* Zr(SeO3)F2 (space group Pnma): HSE06 calculated bandgap energy 5.48 eV
* SbS2 (space group No. 12): HSE06 calculated bandgap energy 1.35 eV
* LuIrSi (space group No. 62): r²SCAN+rVV10 calculated bandgap energy 0.00 eV
* ScAcO3 (space group No. 167): HSE06 calculated bandgap energy 5.74 eV
* TlZnMoO4(OH) (space group No. 62): DD-r²SCANH with spin-orbit coupling calculated bandgap energy 4.76 eV
* Sn2P2Se6 (space group R-3): HSE06+D3 calculated bandgap energy 1.39 eV [expt.: Sn2P2Se6 (Pc): band gap 2.0 eV (77 K)]
* rhombohedral perovskite CsGeI3: HSE06 calculated bandgap energy 1.41 eV [expt.: band gap 1.6 eV]
* MoSe2 (space group P-6m2): HSE06+D3 calculated bandgap energy 1.67 eV [expt.: MoSe2 (P-6m2): optical gap 1.57 eV (film, 1 layer, 300 K, micro-photoluminescence)]
* ZnGeN2 (space group No. 122): HSE06 calculated bandgap energy 3.00 eV [expt.: ZnGeN2 (Pna21): band gap 3.2 eV]
* CuTlIn3 (space group P4/nmm): r²SCAN calculated bandgap energy 0.00 eV
* PbGe3S4 (space group No. 6): HSE06 with spin-orbit coupling calculated bandgap energy 1.03 eV
* Ba2SnI6 (space group No. 147): HSE06 calculated bandgap energy 2.80 eV
* RbSiH3 (space group R3m): HSE06 calculated bandgap energy 3.43 eV
* alpha-HfNI: HSE06 calculated bandgap energy 2.62 eV
* Ca3In2As4 (space group No. 58): G0W0 with spin-orbit coupling calculated bandgap energy 1.04 eV
* LaH2S2Cl (space group No. 11): HSE06 calculated bandgap energy 3.77 eV
* InGaS2 (space group No. 2): HSE06 calculated bandgap energy 2.51 eV
* Li2CuAs (space group No. 216): DD-r²SCANH with spin-orbit coupling calculated bandgap energy 1.37 eV
* Ag2AuI3 (space group No. 5): HSE06 calculated bandgap energy 2.85 eV
* Rb2O2 (space group Immm): HSE06 calculated bandgap energy 3.39 eV
* TlNbOF4 (space group No. 5): HSE06 calculated bandgap energy 5.09 eV
* BiHg2Cl5 (space group No. 26): HSE06 calculated bandgap energy 3.30 eV
* Rb7CaLu6F27 (space group Imm2): r²SCAN calculated bandgap energy 4.77 eV
* Ba2HgBi2 (space group No. 71): r²SCAN+rVV10 calculated bandgap energy 0.00 eV